* FeTa2TeS5 (Cm, no. 8): DFT-LDA total magnetic moment per atom 0.23 Bohr magnetons per atom
* Be4Mg2SeTe5 (Cm), at 1 GPa: GGA-PBEsol (remark: doubtful) conduction-band effective mass 0.37 mₑ
* Ni7Sn (P-6m2, no. 187), -2.4% equibiaxial strain in (0001): SevenNet-0 (machine-learned potential) cell volume per atom 11.4 Å3/atom
* Ag3NbSeTe3 (R3m, no. 160): MGGAC direction-averaged hole mass mh (harmonic mean) 0.460 mₑ
* PbFI, free-standing 2D crystal, uniaxially strained in-plane by +2%, normal to a shortest lattice vector, remaining dimensions unchanged: DFT-LDA ΔE vs. the undeformed cell 1.748 meV atom⁻¹, uniaxial membrane stress (negative in compression) 0.968 N/m
* C2N4O4S3 (C2/c, no. 15): r2SCAN+D3(BJ) direction-averaged hole mass mh (harmonic mean) 3.284 mₑ
* ordered In1.5Al0.5NP (Cm, no. 8): PET-MAD-S 1.6 (machine-learned potential) ΔHf -0.25 eV per atom
* CdAlBSnO6 (R3): r2SCANh theoretical E_gap 3.61 eV
* NaHSe (Ama2): N12 (remark: doubtful) direction-averaged hole mass mh (harmonic mean) 1.054 mₑ
* PbCd4S3Se2 (I4mm, no. 107): DFT-LDA DOS within ~0.2 eV of EF 0.134 states/eV per atom
* AgAlO2 (I-42d, no. 122): r²SCAN theoretical E_gap 1.14 eV [measured: AgAlO2 (Pna21): optical gap = 2.95 eV (at an unstated temperature, on a powder)]
* Ni5AuIn9 (P31m, no. 157): r2SCAN+rVV10 DOS within ~0.4 eV of EF 0.281 states/eV per atom
* TaNi5Al4 (P4/mmm, no. 123): r²SCAN ΔHf -0.59 eV per atom
* Ba2Au3Al4As (P-4m2, no. 115): vdW-DF-cx DOS within ~0.2 eV of EF 0.562 states/eV per atom
* KNaBi2Ti4O12 (Amm2): mBEEF (remark: doubtful: it includes the strain energy of another functional's geometry) ΔHf -2.65 eV per atom
* Ni6Ga2In (C2/m, no. 12), lattice parameters set to Ni6Ga2Al values: r2SCAN+rVV10 DOS within ~0.2 eV of EF 0.727 states/eV per atom